DFT results

Formula	Symmetry	System	Theory	Result	experiment
La2FeScO6	P4/mmm, #123	-	DFT (PBE)	net magnetic moment 0.25 μB/atom	-
zinc(II) sulfide	P3m1, #156	-	r2SCAN meta-GGA	volume 19.6 Å³/atom	ZnS (8-layer polytype, P63mc): volume 19.71 Å³/atom (diffraction)
Fe2Pt3	R-3m	-0.5% biaxial strain in the (0001) plane	EAM (force field)	volume 13.5 Å³/atom	-
RuGe	Pm-3m, #221	ε_[001] = +2.4%, uniaxial	HSE06 hybrid DFT	theoretical band gap 0.00 eV	unstrained RuGe (B20 cubic, P213): band gap 0.15 eV (ceramic, electrical resistivity)